DFT results

Ba2YCu4O8 (Cmmm)
functional: RPBE
lattice parameter a: 3.920 Å
cell parameter along the b axis: 28.130 Å
c: 3.924 Å
measured: a = 3.868, b = 27.15, c = 3.834 Å (11 K, diffraction, on the paper's own axes)

δ-tantalum mononitride
functional: r2SCAN+rVV10
lattice parameter a: 4.387 Å
measured: a = 4.33 Å (powder)

bcc iron (Im-3m)
functional: vdW-DF-cx
lattice parameter a: 2.795 Å
measured: a = 2.866 Å (bcc, ferrite phase in carbon steel)

Br₂LaS₂Sb (P2₁/c)
functional: PBEsol
lattice parameter a: 8.714 Å
cell parameter along the b axis: 9.168 Å
c: 16.954 Å
β angle: 104.41 degrees

Pb2NbO2(SeO3)2Cl (P21)
functional: r2SCAN+D4
lattice parameter a: 8.516 Å
cell parameter along the b axis: 5.417 Å
c: 10.751 Å
β angle: 111.71 degrees

double perovskite cesium sodium bismuth chloride
functional: r2SCAN-L
lattice parameter a: 10.826 Å
measured: a = 10.839 Å (cubic double perovskite, single crystal, 300 K, X-ray diffraction)

lithium aluminum oxide (LiAlO₂) (P4₁2₁2)
functional: r2SCAN0
lattice parameter a: 5.131 Å
c: 6.204 Å
measured: a = 5.159, c = 6.27 Å (gamma, tetragonal, 345 K, powder neutron diffraction)

zirconium trisulfide (ZrS₃) (P2₁/m)
functional: r2SCAN-L
lattice parameter a: 5.181 Å
cell parameter along the b axis: 3.644 Å
c: 9.210 Å
β angle: 97.55 degrees
measured: a = 5.111, b = 3.618, c = 8.973 Å (powder XRD at room temperature, on the paper's own axes)